Computed values

With SevenNet-0 (machine-learned potential), we obtain for F substituting for O (site 3 of 4) in PdCuP2O7 (space group C2) (1 in 21) (remark: not the ground state; doubtful: it relaxed to a cell whose proportions differ from the given one's by over 8%) a substitution energy of -0.8 eV.
With mTASK, we obtain for Ir substituting for In in wurtzite InP (space group P63mc) (1 in 18) (remark: doubtful) a net spin magnetisation per cell of 0.500 Bohr magnetons and a largest on-site spin moment of 0.234 Bohr magnetons.
Calculations on FeMo5Co (space group Amm2) with EAM (force field) yield a volume of 15 Å³/atom.
With PBEsol+SOC, we obtain for CuO (space group P4₂/mmc, no. 131) a density of states within about 0.4 eV of the Fermi energy of 0.572 states/eV per atom.
With r2SCAN meta-GGA, we obtain for neutral interstitial Cu (Cuᵢ) in CsBeBr₃ (space group R3m, no. 160) (35 atoms per supercell, pure elements as reference) (remark: doubtful: it includes the strain energy of another functional's geometry) an E_f of 2.7 eV.
Calculations on a Ca-on-Cu substitution (Ca_Cu) in β-CuCNS (space group P6₃mc, no. 186) (1 out of 8) with r2SCAN meta-GGA yield a calculated largest energy gap near the Fermi level of 2.140 eV and a calculated HOMO-LUMO energy gap ΔEHL of 0.000 eV. Experiment gives undoped CuCNS (P63mc) a band gap of 3.6 eV.
Calculations on Ta₃V₈Au (space group P3m1, no. 156) with OFR2 (remark: doubtful: it includes the strain energy of another functional's geometry) yield a heat of formation of 0.0 eV per atom.
Calculations on the TiIrCoAl(110) surface (space group P4mm, no. 99) (4.3 Å thick film) with r2SCAN meta-GGA yield a workfunction of 4.7 eV.